{"formula": "ordered InSe0.5S0.5", "sg": "P-3m1", "case": "two-dimensional (2D) nanosheet, 1 layer thick", "xc": "PBE+D3(BJ)", "mean nearest-neighbour distance [Å]": 2.594, "vertical distance between the top and bottom atoms [Å]": 5.284, "cell parameter a [Å]": 3.936}
{"formula": "SnHfS3", "sg": "Pnma", "case": "(010) surface, 5.5 Å film", "xc": "LDA", "theoretical energy band gap [eV]": 1.5}
{"formula": "Al3CuPt", "sg": "P3m1", "case": "(11-20) facet, slab thickness = 8.5 Å", "xc": "LDA", "density of states N(E) averaged over approximately EF ± 0.2 eV [states/eV per atom]": 0.308}
{"formula": "Be4GaRe", "sg": "F-43m", "case": "Zn incorporated on the Ga sublattice (Zn_Ga), 1 out of 4", "xc": "WC", "remark": "doubtful: it includes the strain energy of another functional's geometry", "substitutional energy [eV]": 0.1}
{"formula": "Zn5S2Se2Te", "sg": "I-4m2", "case": "(100) surface, 8.1 Å film", "xc": "PBE", "mean nearest-neighbour distance [Å]": 2.395, "vertical distance between the film's topmost and bottommost nuclei [Å]": 6.858, "shortest nearest-neighbor distance [Å]": 2.300}
{"formula": "CoRh", "sg": "P-6m2", "case": "(11-20) facet, slab thickness = 8.0 Å", "xc": "PBE", "magnetic moment [μ_B/atom]": 1.3}
{"formula": "MoSTe", "case": "two-dimensional (2D) nanosheet", "xc": "PBE", "remark": "doubtful", "ionization energy [eV]": 5.9}
{"formula": "Ca4SeS3", "sg": "Pm-3m", "xc": "PBEsol", "mass density [g/cc]": 3.019, "mean nearest-neighbour distance [Å]": 2.846, "cell parameter a [Å]": 5.693, "average nearest-neighbor distance around S (CN = 6) [Å]": 2.846, "average nearest-neighbor distance around Se (CN = 6) [Å]": 2.846}
{"formula": "iron(II) selenide (FeSe)", "case": "As incorporated on the Se sublattice (As_Se) in a sheet, 25% As substitution", "xc": "PBEsol", "remark": "doubtful", "density of states N(E) averaged over approximately EF ± 0.4 eV [states/eV per atom]": 0.892, "net spin magnetisation per cell [μ_B]": 1.458, "largest single-site spin moment (m_max) [μ_B]": 0.409}
{"formula": "stannous oxide (SnO)", "sg": "Pmn21", "experiment": "SnO (P4/nmm): volume 17.46 Å³/atom (diffraction)", "xc": "rev-vdW-DF2", "volume per atom [Å^3/atom]": 19}
{"formula": "germanium (Ge)", "case": "(111) facet, 10.0 Å layer with hydrogen surface passivation", "xc": "HSE06", "conduction band minimum below the vacuum level [eV]": 3.9}
{"formula": "Co3GeHfSi3Ti", "sg": "Pm", "xc": "rSCAN", "remark": "doubtful: it includes the strain energy of another functional's geometry", "ΔEf [eV/atom]": -0.4}
{"formula": "AlN2Nb", "sg": "R-3m", "xc": "PBE", "density of states N(E) averaged over approximately EF ± 0.2 eV [states/eV per atom]": 0.228}
{"formula": "AuInSn", "sg": "Amm2", "xc": "PBEsol", "density of states N(E) averaged over approximately EF ± 0.4 eV [states/eV per atom]": 0.379}
{"formula": "GePt2SiTi2", "sg": "R3m", "case": "(11-20) facet, slab thickness = 6.2 Å", "xc": "AM05", "vacuum work function [eV]": 3.9}
{"formula": "Al2As4Ga3P", "sg": "R3m", "xc": "SevenNet-l3i5 (machine-learned potential)", "lowest optical-branch frequency at the BZ center (negative for an imaginary mode) [cm^-1]": 43.50}